Computed values

Li2MgSnGe2 in R3m, +0.8% biaxial strain in the (0001) plane; PBE; atomic volume 22 Å^3/atom
TiS2, 2D form, constrained to the TiSe2 lattice; RPBE (remark: without LO-TO splitting); highest Γ-point phonon frequency 332 1/cm
rhombohedral ordered Mg0.5Hg0.5S in R3m, No. 160, (0001) biaxial strain, ε = +3%; r²SCAN; lowest zone-center optical phonon frequency (negative if imaginary) 46.63 1/cm
wurtzite ZnO in P63mc, No. 186; PBE+D4; VRH shear modulus G 39.40 GPa; aggregate Young's modulus Y (VRH) 107.8 GPa; C11 193.8 GPa; C12 116.2 GPa; C13 102.0 GPa; vs measured: shear modulus = 45.6 GPa (polycrystal, 298 K, density 5700 kg/m3, read from graph), Young's modulus = 123.6 GPa (single crystal, 298 K), C11 = 207 GPa (wurtzite, 298 K), C12 = 117.7 GPa (wurtzite, 298 K), C13 = 106.1 GPa (hexagonal)
orthorhombic AgInSeS in I212121, No. 24, (010) biaxial strain, ε = +2%; PBE; strain energy 2.634 meV/atom; average in-plane normal stress (+ tensile, − compressive) 0.795 GPa
hexagonal Hf4Cr5Mn3 in P63/mmc, No. 194; PBE; formation energy from the elements -0.2 eV per atom
zinc-blende GaSb in F-43m, +1.6% uniaxial strain along [001]; PBE+D3; strain energy 1.238 meV/atom; longitudinal stress in uniaxial tension (+) or compression (−) 0.886 GPa
ReSSe in P-1, +2% biaxial strain in the (001) plane; LDA (VWN); theoretical E_gap 0.8 eV; vs measured: unstrained ReSSe (alloy, P-1): optical gap = 1.39 eV (exciton peak in optical absorption)
orthorhombic LiScSe2 in Imma, No. 74; LDA; S-wave velocity of the polycrystalline material 3.073 km s⁻¹; θ_D from the mean sound velocity 379.1 K
beta-Ti; LDA; N(E) within ~0.2 eV of E_F 2.156 states/eV per atom; average electron speed at the Fermi level 3.132 10⁵ m/s
orthorhombic PtNiSi2 in Pmc21, No. 26, at 5 GPa; r²SCAN; lowest zone-center optical phonon frequency (negative if imaginary) 80.99 1/cm
rhombohedral EuPbS2 in R-3m, No. 166, (0001) biaxial strain, ε = -4.5%; PBE; magnetic moment per atom 1.8 μB/atom